Computed values

Pt2Sb [P4/nmm] | SevenNet-l3i5 (machine-learned potential) | formation enthalpy -0.28 eV atom⁻¹
orthorhombic Ta5TiC6 [Cmmm] | RPBE (remark: doubtful: it includes the strain energy of another functional's geometry) | formation enthalpy -0.71 eV atom⁻¹
trigonal LiHgFeF6 [P-31c] | PBE+U | formation enthalpy -2.48 eV atom⁻¹
orthorhombic KNbO3 [Amm2], Pm before optimization | PBEsol | formation enthalpy -2.62 eV atom⁻¹; vs experiment: formation enthalpy -1336 kJ/mol (orthorhombic perovskite, powder, 298 K, oxide melt solution calorimetry with thermochemical cycle)
orthorhombic CoNiB [Fmmm] | MACE-MPA-0 (machine-learned potential) | formation enthalpy -0.26 eV atom⁻¹
hexagonal InAlSb2 [P-6m2] | PET-OMat-S (machine-learned potential) | formation enthalpy 0.09 eV atom⁻¹
orthorhombic Nb2CoNi [Pmmm] | PBE | formation enthalpy -0.11 eV atom⁻¹
ZrMoO5 [I4mm] | PBEsol | formation enthalpy -2.49 eV atom⁻¹